IrNi3Si4 (Cc), -0.8% uniaxial strain along [001]; r2SCAN; average volume per atom 12.5 Å³ per atom
GeBi2Se2Te2 (I-4m2), at 8 GPa; PET-OMat-S (machine-learned potential); average volume per atom 27.6 Å³ per atom
Pb3SnSSe2Te (No. 47); PET-OMat-S (machine-learned potential); average volume per atom 30.0 Å³ per atom
HgCdTe2 (P-4m2); Stillinger-Weber (force field); average volume per atom 33.8 Å³ per atom
Ca2OsH6 (Fm-3m); PBE; average volume per atom 10.6 Å³ per atom
InSc5Y2N8 (No. 21); PBEsol; average volume per atom 12.2 Å³ per atom
Cr4AlAuS8 (No. 216); PBE; average volume per atom 18.3 Å³ per atom
lanthanum sesquioxide (No. 191), initial structure: P321; PBEsol; average volume per atom 22.3 Å³ per atom; vs experiment: La2O3 (Ia-3): volume = 18.62 Å³/atom (diffraction)
AuLaBaSi3 (No. 38); r2SCAN; average volume per atom 24.4 Å³ per atom
Co2Si5 (No. 123); MACE-MPA-0 (machine-learned potential); average volume per atom 13.0 Å³ per atom
Mo2Nb2S7Se (No. 156); GFN1-xTB (tight binding); average volume per atom 17.1 Å³ per atom
GeSiO4 (No. 216); LAK; average volume per atom 18.8 Å³ per atom
BaPO3 (No. 14), +3% [100] uniaxial strain; PET-OMAD-S (machine-learned potential); average volume per atom 17.7 Å³ per atom
WTe2 (R3m); optB88-vdW; average volume per atom 27.4 Å³ per atom
Al3AgNi (No. 156), under biaxial strain of +2.4% in the (0001) plane; r2SCAN+rVV10; average volume per atom 16.0 Å³ per atom
FeMoB2 (No. 26), under biaxial strain of -1% in the (100) plane; PBEsol; average volume per atom 9.0 Å³ per atom
Ti2NbHfO8 (No. 47), at 4 GPa; PBEsol; average volume per atom 11.1 Å³ per atom
D022 hafnium trialuminide; PBE; average volume per atom 17.3 Å³ per atom
W2SeO9 (P4/mmm); PBE; average volume per atom 13.7 Å³ per atom
zinc-blende ZnSe (F-43m); PET-MAD-S 1.6 (machine-learned potential); average volume per atom 22.7 Å³ per atom; vs experiment: volume = 22.55 Å³/atom (diffraction)
Mo2W3HfN6 (No. 12), under biaxial strain of -2.4% in the (001) plane; SevenNet-0 (machine-learned potential); average volume per atom 10.0 Å³ per atom
SnTiS3Se (No. 156); r2SCAN+D3(BJ); average volume per atom 21.9 Å³ per atom
YCoO3 (P4mm), at 6 GPa; PBEsol; average volume per atom 10.0 Å³ per atom
Sn2AuCu5 (No. 38); PET-OMat-S (machine-learned potential); average volume per atom 15.5 Å³ per atom
BST 50/50 (No. 6); PBEsol; average volume per atom 12.3 Å³ per atom
BaRbFe4As4 (Cmmm), no spin; PBE; average volume per atom 20.1 Å³ per atom
SnMoS4 (P3m1); rev-vdW-DF2; average volume per atom 20.4 Å³ per atom
FeRuTe2Se2 (No. 10), under biaxial strain of +0.5% in the (100) plane; PET-OMat-S (machine-learned potential); average volume per atom 20.2 Å³ per atom
TaFeCaPbO6 (No. 216); PET-OMat-S (machine-learned potential); average volume per atom 12.4 Å³ per atom
BaSr2Nb3O9 (P4/mmm); MACE-MPA-0 (machine-learned potential); average volume per atom 13.8 Å³ per atom
SnZnO2 (P4mm); LDA; average volume per atom 16.1 Å³ per atom
Sn3Pb3STe5 (No. 47); r2SCAN; average volume per atom 32.4 Å³ per atom